First-principles data

At the PBEsol level, Cr2F8LiNa (Immm, #71) (+2.4% biaxial strain in the (100) plane) shows a volume of 12.3 Å³ per atom. According to LDA, SbTe4 (P4/mcc, #124) (on the lattice of NbTe4) (remark: doubtful) has a density of states within about 0.2 eV of the Fermi level of 0.713 states/eV per atom. According to LDA, PtRuGeSi (Pmn21) has a volume of 14.5 Å³ per atom. At the PBE level, Ba2TiSnO6 (P4/mmm) (+4.5% biaxial strain in the (001) plane, other dimensions held) shows a mean distance to the nearest neighbour of 2.248 Å, a shortest distance from Ba to its first shell of neighbours of 2.922 Å and a longest distance from Ba to its first shell of neighbours of 3.044 Å. At the PBEsol level, yttrium orthoaluminate (P6_3/mmc, #194) (on the lattice of InAlO3) shows a lowest optical phonon at the zone centre (negative if imaginary) of 107.5 cm⁻¹, a mean electronic relative permittivity of 3.858, a long-wavelength refractive index (mean over directions) of 1.964 and a birefringence (extraordinary less ordinary index) of -0.043. When unstrained YAlO3 (Pnma) is measured, the size of the birefringence is 0.017 (single crystal, at 589 nm). When unstrained YAlO3 (orthorhombic distorted perovskite (Pbnm), Pnma) is measured, the electronic permittivity is 3.7 (single crystal, along c, 300 K, spectroscopic ellipsometry). When unstrained YAlO3 (perovskite) is measured, the refractive index is 1.94 (emission peak 347 nm). At the r2SCAN level, HfSnO4 (I41/a) (at 8 GPa) shows a volume of 10.8 Å³ per atom. At the MACE-MPA-0 (machine-learned potential) level, BInN2 (P3m1, #156) (remark: without LO-TO splitting) shows a top optical phonon of 1148 cm⁻¹. According to LAK, a two-dimensional structure of antimony sulfide has an electron affinity of 3.99 eV. At the PBEsol level, C2ScTa (P4/mmm, #123) shows a computed band gap of 0.00 eV. According to MACE-MPA-0 (machine-learned potential), titanium dioxide-II (+0.8% uniaxial strain along [001]) has a volume of 10.6 Å³ per atom. In the lab, unstrained TiO2 (P42/mnm) shows a volume of 10.41 Å³/atom (diffraction). At the PBE level, aluminum tantalate (P-4m2, #115) (remark: doubtful: it includes the strain energy of another functional's geometry) shows an energy of formation of -2.75 eV per atom. At the GLLB-SC level, a two-dimensional structure of Hf3S4Se2 (+0.75% biaxial strain in its plane) shows a computed smallest direct gap of 2.226 eV. At the PET-OMAD-S (machine-learned potential) level, tetragonal tungsten(VI) oxide (P4/ncc, #130) shows a volume of 13.7 Å³ per atom. In experiments on WO3 (P4/ncc), the volume is 13.74 Å³/atom (diffraction). According to LDA, AlGaO3 (R3c, #161) (-0.5% uniaxial strain along [0001]) has a volume of 8.9 Å³ per atom. At the PBE level, AlCu2O4Sc (P-3m1, #164) (on the lattice of ScCu2GaO4) shows a static permittivity of 12.8. According to PBE, NbP2Ta (Imm2, #44) (+1.6% biaxial strain in the (001) plane) has a volume of 16.2 Å³ per atom. At the AM05 level, Al5Nb (P6_322, #182) (remark: doubtful) shows a density of states within about 0.4 eV of the Fermi level of 0.497 states/eV per atom. According to PET-OMat-S (machine-learned potential), AsCuTe2 (P-4m2, #115) has a lowest optical phonon at the zone centre (negative if imaginary) of 49.87 cm⁻¹. According to HSE06@PBE, Pb2SeTe (Cm) has a computed band gap of 0.95 eV. In experiments on PbSe0.5Te0.5 (alloy, Fm-3m), the band gap is 0.3 eV (300 K, optical gap). According to GFN1-xTB (tight binding), WZ indium phosphide has a shear modulus (Hill average) of 25.72 GPa, a Young's modulus (Hill average) of 68.50 GPa, an energy relative to the zinc blende structure of 12.64 meV/atom, a Poisson's ratio (Hill average) of 0.331, a Vickers hardness (empirical estimate) of 3.884 GPa and a longitudinal speed of sound in a polycrystal of 4.744 km/s. Experiment gives InP (F-43m) a shear modulus of 33 GPa, a Young's modulus of 89 GPa and a Poisson's ratio of 0.36. Experiment gives InP (sphalerite, F-43m) a Vickers hardness of 435 kgf/mm², or 4.27 GPa (square pyramid, H50 load). Experiment gives InP (zincblende, F-43m) a longitudinal speed of sound of 5.13 km/s (300 K). At the rev-vdW-DF2 level, MoPdTe4 (P-3m1, #164) shows a volume of 25.5 Å³ per atom. At the GLLB-SC level, BaBiNaO6Zr (F-43m, #216) (+1% biaxial strain in the (001) plane) (remark: doubtful) shows a mean electron mass of 0.40 electron masses. At the HSE06@PBE level, Ge2O6Sn (C222, #21) (on the lattice of SnSi2O6) shows a computed band gap of 4.60 eV. At the AM05 level, CuO (P42/mmc) (-2% uniaxial strain along [110]) shows a density of states within about 0.2 eV of the Fermi level of 0.549 states/eV per atom, a mean Fermi velocity of 3.022 10⁵ m/s, an energy relative to the unstrained cell of 0.060 meV/atom and a uniaxial stress, positive in tension of -0.036 GPa.